Simulation summary

At the r2SCAN meta-GGA level, AlSb (F-43m) (-3.6% biaxial strain in the (001) plane) shows a calculated direct band gap of 2.165 eV. As measured, AlSb (F-43m) has a smallest direct gap of 2.22 eV (single crystal, 300 K, p-type, electroreflectance).

At the HSE06+D3(BJ) level, Al2S3 (P3m1) (on the lattice of Al2Se3) shows a calculated direct band gap of 3.354 eV. Experiment gives unstrained Al2S3 (α, P61) a band gap of 4.1 eV (300 K).

According to DD-PBE0, GaAl4P5 (I-4) (+1% biaxial strain in the (110) plane, other dimensions held) has a calculated direct band gap of 2.748 eV.

At the HSE06 hybrid DFT level, SnGeO4 (Pmmm) shows a calculated direct band gap of 2.803 eV.

According to HSE03+SOC, Sr2Lu2Cu2Se3S3 (Cm) (+3% uniaxial strain along [010], other dimensions held) has a calculated direct band gap of 2.141 eV.

At the LAK level, CsScO2 (P4/nmm) shows a calculated direct band gap of 4.137 eV.

According to HSE06+D3(BJ), Ga2TeSe (R3m) has a calculated direct band gap of 1.200 eV. As measured, GaTe0.5Se0.5 (alloy, monoclinic, C2/m) has a band gap of 1.8 eV (nanostructure, photoluminescence).

According to PBE0, In5GaAs6 (C222) has a calculated direct band gap of 1.000 eV.

According to HSE06 hybrid DFT, K3Ag3As2 (R-3m) has a calculated direct band gap of 1.722 eV.

According to PBEsol+D3, wurtzite GaN (P63mc) (-2.4% uniaxial strain along [1-100]) has a calculated direct band gap of 1.899 eV. In experiments on unstrained GaN (hexagonal, P63mc), the band gap is 3.44 eV (298 K).

At the mTASK level, BaB2PbO6 (R-3) shows a calculated direct band gap of 3.729 eV.

At the DSH level, Li2CdBr4 (P-42m) shows a calculated direct band gap of 6.169 eV.